{"formula": "NbWOs6", "sg": "P-3m1", "xc": "PBEsol", "V/N [A^3/atom]": 14.5}
{"formula": "InGa4P4Sb", "sg": "Imm2", "case": "-1% (001) biaxial strain", "xc": "PBEsol", "V/N [A^3/atom]": 22.3}
{"formula": "zinc-blende ZnPo", "xc": "SCAN+rVV10", "V/N [A^3/atom]": 30.2, "measured": "volume 31.39 Å³/atom (diffraction)"}
{"formula": "LaTeSe2O", "sg": "P4/nmm", "xc": "PBEsol", "V/N [A^3/atom]": 23.1}
{"formula": "chalcopyrite copper gallium telluride", "xc": "LDA", "V/N [A^3/atom]": 25.9}
{"formula": "FePd8Cu2", "sg": "C2/m", "case": "+2% (001) biaxial strain", "xc": "EAM (force field)", "V/N [A^3/atom]": 14.3}
{"formula": "Hf2Ga3", "sg": "Cmcm", "xc": "r2SCAN+rVV10", "V/N [A^3/atom]": 17.5, "measured": "Hf2Ga3 (Fdd2): volume 17.53 Å³/atom (diffraction)"}
{"formula": "Ga5As2Sb3", "sg": "I-4m2", "xc": "PBEsol", "V/N [A^3/atom]": 26.1}
{"formula": "C6HBr2N3O6", "sg": "C2", "case": "at p = 1.5 GPa", "xc": "r2SCAN+D3(BJ)", "V/N [A^3/atom]": 12.8, "measured": "C6HBr2N3O6 (C2) at ambient pressure: volume 14.61 Å³/atom (296 K, diffraction)"}
{"formula": "As2O3", "sg": "P63mc", "case": "at 12 GPa", "xc": "r2SCAN", "V/N [A^3/atom]": 10.5, "measured": "As2O3 (P21/c) at ambient pressure: volume 15.30 Å³/atom (diffraction)"}
{"formula": "Ge5SSe3Te", "sg": "R3m", "case": "ordered, space group R3m, 7% unlike pairs", "xc": "r2SCAN", "V/N [A^3/atom]": 23.9}
{"formula": "Pd5PtC2", "sg": "C2", "xc": "HSE06", "V/N [A^3/atom]": 13.1}
{"formula": "hexagonal tungsten mononitride", "sg": "P-6m2", "xc": "PBEsol", "V/N [A^3/atom]": 10.1, "measured": "volume 10.23 Å³/atom (diffraction)"}
{"formula": "Pd2Au3AgIn3", "sg": "P-62m", "case": "at 10 GPa", "xc": "PET-MAD-S 1.6 (machine-learned potential)", "V/N [A^3/atom]": 16.9}
{"formula": "TiIr", "sg": "P4/mmm", "xc": "SevenNet-0 (machine-learned potential)", "V/N [A^3/atom]": 15.1, "measured": "volume 14.74 Å³/atom (diffraction)"}
{"formula": "CsPbBr3", "sg": "P4/mbm", "xc": "HSE06", "V/N [A^3/atom]": 41.3, "measured": "CsPbBr3 (Pnma): volume 39.83 Å³/atom (diffraction)"}